Calculated properties

With PET-OMat-S (machine-learned potential), we obtain for a (112̄0) slab of HfZr (space group P6̄m2, #187) (4.8 Å thick film) a specific surface energy of 1.64 J/m^2. With GGA-PBE, we obtain for a (110) slab of tungsten digermanide (WGe₂) (space group I4/mmm, #139) (11.7 Å thick film) a specific surface energy of 1.62 J/m^2. Calculations on a (112̄0) slab of Si₅Sn (space group P3m1, #156) (slab thickness 7.9 Å, H-passivated) with GGA-PBEsol yield a centre-to-centre vertical distance between the film's highest and lowest atoms other than hydrogen of 6.358 Å and a d_min (non-H atoms only) of 2.342 Å. Calculations on CoGeNiSi (space group Pmc2₁, #26) with GGA-PBEsol (remark: doubtful: it includes the strain energy of another functional's geometry) yield a formation energy per atom of -0.47 eV atom⁻¹. Calculations on a neutral Sn monovacancy (V_Sn) in Cd₂Li₄PbSn (space group R3̄m, #166) (32-atom host supercell, chemical potentials taken from the elemental phases) with PET-OMAD-S (machine-learned potential) yield a defect formation enthalpy ΔH_f of 1.10 eV. With HSE06@PBE, we obtain for a (001) surface slab of tellurium(IV) oxide (TeO₂) (thickness ≈ 9 Å, Se substituted for the outermost Te) a computed bandgap of 3.81 eV. With GGA-PBEsol, we obtain for CdMg₃O₄ (space group Pm3̄m, #221) a bulk modulus of 155 GPa. With GGA-PBE, we obtain for HgPb₂S₄Sn (space group P2/m, #10) a formation energy per atom of -0.36 eV atom⁻¹. Calculations on a (001) slab of titanium(IV) oxide(B) (space group C2/m, #12) (12.5 Å thick film) with GGA-PBEsol yield a computed bandgap of 2.51 eV. When TiO2 (TiO2 (B), C2/m) is measured, the band gap is 3.0 eV (n-type). Calculations on the (11-20) surface of MgZn3O4 (space group R3m) (4.8 Å film) with GGA-PBEsol yield a valence band maximum below the vacuum level of 5.69 eV. With rSCAN, we obtain for a neutral Mo monovacancy (V_Mo) (site 2 of 2) in C₂MoSi (space group P3m1, #156) (32-atom supercell) a DOS within ~0.4 eV of E_F of 0.406 states/eV per atom. With r2SCAN meta-GGA, we obtain for Al₄AsP₃ (space group Cm, #8) a computed bandgap of 1.81 eV. With WC, we obtain for a (110) slab of GaNb₂Rh (space group Pmmm, #47) (6.9 Å thick film) a DOS within ~0.2 eV of E_F of 0.815 states/eV per atom. Calculations on a neutral N interstitial defect (Nᵢ) in gold (Au) (space group Fm3̄m, #225) (27-atom host supercell, chemical potentials taken from the elemental phases) with WC (remark: doubtful: it includes the strain energy of another functional's geometry) yield a defect formation enthalpy ΔH_f of 3.46 eV. With GGA-PBE, we obtain for a (110) slab of face-centered tetragonal indium metal (17.1 Å thick film) an E_vac − E_F of 3.77 eV. In the lab, In (I4/mmm) shows a work function of 4.12 eV. With GGA-PBE, we obtain for CNbTa (space group P3m1, #156) a unit cell dimension a of 3.130 Å and a unit-cell parameter c of 4.975 Å. With HSE06 hybrid DFT, we obtain for a (111) slab of antifluorite dilithium selenide (10.3 Å thick film) a computed minimum vertical band gap of 4.017 eV. Calculations on a neutral Br monovacancy (V_Br) in AsBr₂KSn₂ (space group P6̄m2, #187) (24-atom supercell) with HSE06 hybrid DFT (remark: doubtful: the step to a band edge, which was taken from another method's bands, may not hold here) yield a computed electronic gap between occupied and empty levels of 0.000 eV. Calculations on a sheet of ZrTiSnSe6 (space group Cm) (2 layers) with r2SCAN+rVV10 yield a cleaving energy of 0.30 J/m^2. With GGA-PBE, we obtain for a Cl dopant on a Se site (Cl_Se) (4-fold site) in a sheet of zirconium triselenide (ZrSe₃) (substitution level 1/24) (remark: doubtful) an E_vac − E_F of 5.13 eV. Calculations on a (101̄0) slab of wurtzite indium mononitride (12.4 Å thick film) with r2SCAN meta-GGA yield a CBM depth below vacuum of 4.87 eV. In the lab, InN (P63mc) shows an electron affinity of 5.8 eV (approximate value). With GGA-PBE, we obtain for magnesium metasilicate (MgSiO₃) (space group C2/m, #12) an electron effective mass m* of 0.38 m_0. Calculations on Al₂Co (space group P3̄m1, #164) with PET-OMat-S (machine-learned potential) yield a volume per atom of 13.6 Å³/atom. With GGA-PBE, we obtain for a (010) slab of AlGaIn₂P₄ (space group Cm, #8) (8.1 Å thick film) a computed minimum vertical band gap of 1.629 eV. Calculations on FeLiSSe (space group P3m1, #156) with GGA-PBE yield a DOS within ~0.4 eV of E_F of 0.815 states/eV per atom. With GGA-PBE, we obtain for Al₂N₄ScY (space group Cmmm, #65) a volumetric mass density of 4.528 g/cc, an average nearest-neighbor distance ⟨d_NN⟩ of 2.209 Å, a unit cell dimension a of 6.330 Å, a length of lattice vector b of 8.935 Å, a unit-cell parameter c of 3.163 Å and an avg. distance from Sc to its 6 NNs of 2.185 Å. With GGA-PBE, we obtain for a Ti dopant on an Y site (Ti_Y) in rock salt yttrium monoantimonide (substitution level 1/16) (remark: doubtful: it includes the strain energy of another functional's geometry) a ΔE_sub of 2.27 eV. Calculations on O₅TaV (space group P2₁/m, #11) with r2SCAN meta-GGA yield a volume per atom of 12.9 Å³/atom. In experiments on O5TaV (Pnma), the volume is 16.19 Å³/atom (diffraction). Calculations on a two-dimensional structure of In₂SSe (space group R3m, #160) (4 layers thick) with PBE0@PBE (remark: doubtful) yield a valence band maximum below the vacuum level of 6.63 eV. With DFT-LDA, we obtain for a neutral N monovacancy (V_N) in AlInN₂ (space group I4̄2d, #122) (32-atom supercell) a computed maximum gap around the Fermi energy of 1.517 eV and a computed electronic gap between occupied and empty levels of 0.000 eV. In the lab, Al0.5In0.5N (alloy, wurtzite, P63mc) shows an optical gap of 2.56 eV (film, sputtered on sapphire, degenerate n-type 10^20-10^21 cm-3, Burstein-Moss shifted). With PBE+D3(BJ), we obtain for a (112̄0) slab of CaGeSi (space group R3m, #160) (9.8 Å thick film) a valence band maximum below the vacuum level of 3.26 eV. Calculations on WVS4 (space group P-6m2) with r2SCAN meta-GGA yield a DOS within ~0.4 eV of E_F of 0.123 states/eV per atom, a spin polarization P close to the Fermi level of -33.70 % and a maximum site-projected spin moment of 0.965 μ_B.